[DFT (LDA)] rhombohedral BiI3 [R-3]: computed direct gap Eg,dir = 2.297 eV [observed: smallest direct gap 1.96 eV (single crystal, spectroscopic ellipsometry)]
[PBE+D3(BJ)] rhombohedral Sb2Se2Te [R-3m]: cell length a = 4.109 Å, length of lattice vector c = 28.57 Å, crystal density = 6.308 g/cm³, avg. NN distance rNN = 2.880 Å, average interlayer distance d = 9.523 Å [observed: a = 4.105 Å (tetradymite type)]
[DFT-PBEsol] rhombohedral HfSn [R-3m], (11-20) surface plane, t_film = 11.2 Å: avg. NN distance rNN = 2.978 Å, z_max − z_min of the slab's atomic positions = 9.698 Å, minimum nearest-neighbour distance = 2.870 Å
[DFT-PBEsol] monoclinic ordered In0.4Ga0.2Al0.4N [Cm]: Ga–neighbour distance averaged over the 4 closest atoms = 1.965 Å, In–neighbour distance averaged over the 4 closest atoms = 2.141 Å
[HSE06@PBE] orthorhombic Si5Sn [Imm2], (010) surface plane, 11.9-Å-thick slab passivated with hydrogen: computed band-gap energy = 1.23 eV
[DFT (LDA)] BN, N-site S in a sheet, 1-in-16 replacement: net spin magnetic moment per cell = 1 μ_B, maximum local spin moment = 0.048 μ_B
[DFT (LDA)] monoclinic CN5Zr6 [C2/m]: minimum nearest-neighbour distance = 2.259 Å
[DFT-PBEsol] orthorhombic AlGaInPSb2 [C2221], (110) surface plane, t_film = 11.5 Å: computed band-gap energy = 0.72 eV
[DFT-r2SCAN] pyrite-type SiP2 [Pa-3], neutral Si vacancy, 24-atom cell, P-rich: formation energy = 3.04 eV
[DFT-r2SCAN] rock-salt AlAs [Fm-3m]: cell length a = 5.256 Å, crystal density = 4.661 g/cm³, avg. NN distance rNN = 2.628 Å, As–neighbour distance averaged over the 6 closest atoms = 2.628 Å [observed: AlAs (F-43m): density 3.79 g/cm³ (298 K)]
[PBE+D3(BJ)] hexagonal MoS4V [P-6m2], neutral S vacancy defect (next to 3 V), 24-atom supercell: electronic density of states near the Fermi level (within about 0.4 eV) = 0.239 states/eV per atom
[PET-OMAD-S (machine-learned potential)] monoclinic ordered Si0.5Sn0.375Ge0.125 [Pm]: mean atomic volume = 25.3 Å^3/atom
[RPBE] CdMn3Te4 [P-3m1], (10-10) surface, 7.3 Å film (remark: not the ground state): electronic density of states near the Fermi level (within about 0.2 eV) = 0.620 states/eV per atom, spin polarization P close to the Fermi level = 15.61 %, maximum local spin moment = 4.186 μ_B
[DFT-PBEsol] orthorhombic Ge3Mn2NiPd3 [Amm2]: Ni–neighbour distance averaged over the 13 closest atoms = 2.754 Å
[DFT-PBEsol] monoclinic NbO5Ta [P2/m], neutral Nb vacancy defect, 28-atom cell, chemical potentials of the pure elements (remark: doubtful): formation energy = 17.95 eV
[DFT (LDA)] InGa5N6 [Pm], neutral Ga vacancy (site 2 of 5), 24-atom cell, from the pure elements (remark: doubtful: it includes the strain energy of another functional's geometry): formation energy = 7.76 eV
[DFT-r2SCAN] rhombohedral CuGaS2 [R-3m], neutral Ga vacancy defect, 28-atom supercell: mean outward relaxation of the nearest neighbours around the defect = 0.222 Å, max. displacement of host atoms = 0.233 Å
[AM05] tetragonal MnRbTe2 [I-4m2], (100) surface plane, t_film = 6.5 Å: electronic density of states near the Fermi level (within about 0.2 eV) = 0.368 states/eV per atom, spin polarization P close to the Fermi level = 90.20 %, maximum local spin moment = 4.520 μ_B
[AM05] wurtzite AlN [P63mc], neutral Al vacancy, under +1% of biaxial strain in the (0001) plane, 36-atom cell: net spin magnetic moment per cell = 3.001 μ_B, maximum local spin moment = 0.413 μ_B
[DFT-PBEsol] B8 MgTe, (10-10) surface plane, t_film = 18.1 Å: electron affinity = 4.50 eV
[HSE06@PBE] BaClH, thin film exposing the (100) face, about 9 Å thick, with lead in place of the outermost barium: computed direct gap Eg,dir = 3.045 eV
[DFT-PBEsol] zinc-blende GaP, neutral Ga vacancy defect, supercell of 32 atoms, under gallium-rich conditions: formation energy = 4.40 eV
[Tersoff (force field)] zinc-blende GaAs [F-43m]: mean atomic volume = 22.6 Å^3/atom [observed: volume 22.59 Å³/atom (diffraction)]
[HSE06@PBE] zinc-blende CdS, (110) surface plane, t_film = 4.2 Å: computed band-gap energy = 2.96 eV [observed: bulk CdS (sphalerite, F-43m): band gap 2.4 eV]